DFT results

Calculations on ordered BaS0.5Te0.5 in P4/mmm with r2SCAN yield a volume per atom of 39 Å³/atom.

Calculations on V2Cu3 in I4/mmm with r2SCAN yield a theoretical E_gap of 0.0 eV.

Calculations on Ba3Hf3Sb2P4 in P-1 with LDA (remark: doubtful: it includes the strain energy of another functional's geometry) yield an E_mix (ref. BaHfP2 and BaHfSb2, both R-3m) of 29.07 meV per atom.

With DD-RSH-CAM+SOC, we obtain for SnPb3F4Br4 in Cm (under uniaxial strain of -1.6% in the [010] direction) a theoretical min. direct gap of 3.472 eV.

With r2SCAN, we obtain for Sr2SiO4 in Fddd a highest Γ-point phonon frequency of the simulation cell of 902.3 cm⁻¹.

With HSE06, we obtain for SrCu4P2 in R-3m an elastic modulus C33 of 151.7 GPa, an elastic modulus C44 of 32.24 GPa, a νH of 0.309, a longitudinal acoustic velocity (polycrystalline average) of 4.853 km s⁻¹, a polycrystalline shear wave velocity of 2.553 km s⁻¹ and a ΘD (elastic) of 337.6 K.

With PBEsol, we obtain for Na2AlH5 in P4/mmm (remark: without LO-TO splitting) a highest optical phonon frequency at Γ of 1910 cm⁻¹.

With SCAN+rVV10, we obtain for Cu2CdGeS2Se2 in Fmm2 ((001)-plane biaxial strain: -2.4%) a volume per atom of 21 Å³/atom.

Calculations on RbGeH2 in C2 with r2SCAN+SOC yield a ΔHf of -0.2 eV per atom.

With SG4, we obtain for KN3 in R-3m a theoretical min. direct gap of 4.663 eV.

Calculations on TlNaS in P4/nmm with PBEsol yield a theoretical min. direct gap of 1.197 eV.

Calculations on CsAlS2 in C2/c (under uniaxial strain of +0.8% in the [010] direction) with r2SCAN yield a cell length a of 7.515 Å, a cell length b of 12.49 Å, a unit-cell parameter c of 5.788 Å, a calculated density of 2.958 g/cm^3, a mean distance to the closest neighbouring atom of 2.620 Å and a smallest first-neighbour distance of cesium of 3.713 Å.

Calculations on In5As2PSO2 in Pmm2 with r2SCAN yield a volume per atom of 26 Å³/atom.

Calculations on LaZrZnCd in I4/mmm with PBEsol yield an elastic modulus C33 of 94.41 GPa, an elastic modulus C44 of 34.80 GPa, a νH of 0.363, a longitudinal acoustic velocity (polycrystalline average) of 3.728 km s⁻¹, a polycrystalline shear wave velocity of 1.731 km s⁻¹ and a ΘD (elastic) of 204.5 K.

Calculations on CrAg8 in I4/mmm with HSEsol yield a volume per atom of 17 Å³/atom.

With PET-OMat-S (machine-learned potential), we obtain for TiFe2Al in Fm-3m a volume per atom of 12 Å³/atom.

With HISS+SOC, we obtain for PtCd in P4/nmm a theoretical E_gap of 0.0 eV.

With optPBE-vdW, we obtain for MgZn2S3 in P3m1 ((0001)-plane biaxial strain: +0.5%) a strain energy per atom of 0.306 meV per atom and an average in-plane stress (tensile positive) of 0.624 GPa.

Calculations on ordered LiMg0.5Hg0.5F3 in R3 with PBEsol yield a static dielectric constant ε0 of 10.

With r2SCAN, we obtain for ZnZrRuRh in F-43m a calculated density of 9.776 g/cm^3, a mean distance to the closest neighbouring atom of 2.709 Å, a cell length a of 6.257 Å and a mean Zn-site bond distance (CN = 8) of 2.709 Å.

With HSE06, we obtain for ordered In0.75Al0.25P0.75As0.25 in Amm2 a ΔHf of -0.4 eV per atom.

Calculations on NaTlCdSe2 in C2/m with PBEsol yield a bulk modulus B0 of 27 GPa.

Calculations on LuBrI2 in P21/m with PBEsol yield an electron band mass of 0.76 m_0.

With PET-OMat-S (machine-learned potential), we obtain for SrZn2SnSi in I4mm a lowest Γ-point phonon frequency excluding acoustic modes (imaginary reported as negative) of -47.57 cm⁻¹.

When MgS (Fm-3m) at ambient pressure is measured, the volume is 17.61 Å³/atom (diffraction). Calculations on MgS in P4_2/mnm (under 2 GPa pressure) with PET-OMat-S (machine-learned potential) yield a volume per atom of 23 Å³/atom.

With MACE-MPA-0+D3(BJ) (machine-learned potential), we obtain for ordered In2S2Te0.5Se0.5 in Imm2 a G_Hill of 9.72 GPa, a modulus of elasticity (Hill average) of 24.86 GPa, a νH of 0.279, a longitudinal acoustic velocity (polycrystalline average) of 2.713 km s⁻¹, a polycrystalline shear wave velocity of 1.501 km s⁻¹ and a ΘD (elastic) of 159.2 K.

Experiment gives unstrained Se (P3221) a volume of 27.10 Å³/atom (diffraction). With rev-vdW-DF2, we obtain for trigonal Se in P3121 (-1% biaxial strain in the (0001) plane) a volume per atom of 25 Å³/atom.

Calculations on Sc3NiZn2 in P4/mmm with PET-OMat-S (machine-learned potential) yield a lowest Γ-point phonon frequency excluding acoustic modes (imaginary reported as negative) of 95.36 cm⁻¹.

With HSE06, we obtain for ordered Hg0.75Zn0.25Se0.25Te0.75 in R3m a theoretical E_gap of 0.0 eV.

With SevenNet-l3i5 (machine-learned potential), we obtain for Au4Ag3 in I4/mmm a ΔHf of 0.0 eV per atom.

Calculations on Ti2V3CN4 in P-6m2 with PET-OMat-S (machine-learned potential) yield an elastic modulus C44 of 128.3 GPa, a νH of 0.244, a longitudinal acoustic velocity (polycrystalline average) of 9.819 km s⁻¹, a polycrystalline shear wave velocity of 5.713 km s⁻¹ and a ΘD (elastic) of 900.5 K.

With PBEsol, we obtain for MoPt2Au2 in P-3m1 (under uniaxial strain of +2% in the [1-100] direction) (remark: without LO-TO splitting) a highest optical phonon frequency at Γ of 230 cm⁻¹.